Calculated properties

formula	space group	case	functional	remark	total (electronic + ionic) dielectric constant	measured
tetragonal Ba2MgS2Br2	I4/mmm, tetragonal	-	DFT-r2SCAN	-	13.2	-
Na2LaScSeS3	Pm	+2% biaxial strain in the (010) plane	DFT-r2SCAN	-	19.2	-
monoclinic ordered In0.5Al0.5Se	Cc, monoclinic	-	DFT-PBEsol	doubtful: it relaxed to a cell whose proportions differ from the given one's by over 8%	25.0	-
monoclinic ordered FrCs0.5K1.5Cl3	C2/m, monoclinic	using the Fr2CsK3Br6 cell parameters	DFT-PBEsol	-	9.8	-
monoclinic Rb4HFBr2	P2/m, monoclinic	-	DFT-r2SCAN	-	6.4	-
BaCa3Se4	P4/mmm	at 6 GPa	DFT-r2SCAN	-	11.8	-
trigonal ordered CdSe0.5Te0.5	P3m1, trigonal	-	r2SCAN+D3(BJ)	doubtful	10.2	-
YAgSe2	P-421m	-	DFT-PBEsol	doubtful	18.1	-
trigonal TiHf2O6	P-31m, trigonal	-	DFT (LDA)	-	69.8	-
triclinic ordered Mo0.75W0.25O3	P1, triclinic	-	DFT-r2SCAN	-	23.8	-
rhombohedral ordered Sc0.75In0.125Ga0.125N	R3m, rhombohedral	-	DFT-PBEsol	doubtful	49.6	-
trigonal SrGeTeO6	P312, trigonal	-	DFT-r2SCAN	-	9.0	-
anticotunnite lithium oxide	-	under biaxial strain of -1.2% in the (001) plane	r2SCAN+D3(BJ)-ATM	-	11.4	Li2O (Fm-3m): static permittivity 8.06 (by infrared reflectivity, on a single crystal)
In2S3	Fddd	-	DFT-PBEsol	doubtful	26.1	In2S3 (I41/amd): static permittivity 13.5
BeZn3Se4	Pm	+0.8% biaxial strain in the (010) plane	DFT-r2SCAN	-	9.0	-
monoclinic scandium niobate	C2/c, monoclinic	-	DFT-PBEsol	-	31.0	-